DFT results

We ran r2SCAN on Ti2Si (P4/nmm, no. 129) and found that its intrinsic resistivity at 300 K is 45.5 μΩ-cm.
We ran r2SCAN on LuScO2S (P4mm, no. 99) and found that its volumetric mass density is 5.691 g cm⁻³, its mean nearest-neighbour (NN) spacing is 2.168 Å, its lattice parameter a is 3.772 Å, its lattice constant c is 5.823 Å and its mean Lu-site bond distance (CN = 4) is 2.243 Å.
We ran SCAN on BaRhAg2 (R3m, no. 160) and found that its average DOS within approximately ±0.2 eV of the Fermi level is 0.428 states/eV per atom and its Fermi-surface average of vF is 6.262 10⁵ m/s.
We ran Stillinger-Weber (force field) on Cd2Zn2SeTe3 (P-4m2, no. 115) and found that its V/N is 29.5 Å3/atom.
When InAl3P3As (Pmm2, no. 25) is calculated with GFN1-xTB (tight binding), the V/N is 22.6 Å3/atom.
When ScZr5 (P-62m, no. 189) is calculated with WC (remark: doubtful: it includes the strain energy of another functional's geometry), the heat of formation is -0.01 eV atom⁻¹.
When Mg3Ir2RhGa3 (P-62m, no. 189) is calculated with PBEsol, the intrinsic resistivity at 300 K is 13.3 μΩ-cm.
When Ge3O4 (P21/c, no. 14) is calculated with DD-RSH-CAM, the theoretical minimum vertical band gap is 3.979 eV.
When Zn6S5Te (Cm, no. 8) is calculated with r²SCAN+D4, the average electron effective mass is 0.19 m_e.
When CuCoS2 (P21/m) is calculated with LDA+U, the V/N is 15.1 Å3/atom.
When Mg2Sn2P3As (C2, no. 5) (+1.5% biaxial strain parallel to (001)) is calculated with HSE06, the lowest q = 0 optical phonon frequency ν_opt (minus sign if imaginary) is 85.35 cm^-1.
When YPdAu4 (F-43m, no. 216) is calculated with PET-MAD-S 1.6 (machine-learned potential), the lowest q = 0 optical phonon frequency ν_opt (minus sign if imaginary) is 25.55 cm^-1.
We ran HISS on HfTi2Os3Al6 (Imm2, no. 44) and found that its theoretical electronic band gap is 0.71 eV.
We ran PBEsol on NaCl-type strontium monoxide and found that its V/N is 16.8 Å3/atom. In experiments on SrO (Fm-3m), the volume is 17.01 Å³/atom (diffraction).
When Sn2Pb3S2Te3 (Cm, no. 8) is calculated with BEEF-vdW, the heat of formation is -0.43 eV atom⁻¹.
We ran GFN1-xTB (tight binding) on TiSi4C5 (I-4, no. 82) (remark: without LO-TO splitting) and found that its highest phonon wavenumber at q = 0 (without LO–TO splitting) is 736 cm^-1.